First-principles data

* Mg4Co2TiO8 [I4/mmm]: r2SCAN atomic volume 10 Å³/atom
* BaHgTe2 [I4/mcm]: HSE06 calculated band-gap energy 1.7 eV
* sodium cuprate(III) (NaCuO2) [Cmcm]: r²SCAN+U+rVV10 ρ 3.92 g/cm³, formation energy with respect to competing phases 24 meV/atom
* SrCu2Si [P6_3/mmc]: r2SCAN ρ 5.16 g/cm³, formation energy with respect to competing phases 4 meV/atom, cohesion energy 3.88 eV/atom, Fermi-level density of states 0.34 per eV per atom
* silver indium oxide (AgInO2) [R-3m], no spin: r2SCAN atomic volume 13 Å³/atom; vs lab value: AgInO2 (R-3m): volume = 14.63 Å³/atom (diffraction)
* Sr3GdSn12O15N [P3]: r2SCAN E_f -1.7 eV/atom
* Ti10Mo7Al47 [Pmmm]: r2SCAN E_f -0.4 eV/atom
* Ba4P2S [I-42d]: HSE06 calculated minimum vertical gap between the valence and conduction bands 1.91 eV
* BaLaAlO4 [P212121], interstitial He: r2SCAN binding energy of a single interstitial He atom -1.13 eV, effective volume of one added helium atom 5.9 Å3, change in total cell magnetisation on addition of one helium atom 0.00 Bohr magnetons
* Pt5Au3Al [C2/m]: RPBE (remark: on (001)) E_pzc from RPBE 0.46 V, double-layer capacitance (RPBE) 13.7 μF/cm²
* GeSe2 [P42/nmc]: r²SCAN+rVV10 net magnetization 0.0 μ_B/atom
* Rh2InSn2 [P-3m1]: r2SCAN shear modulus 50 GPa, E-modulus 132 GPa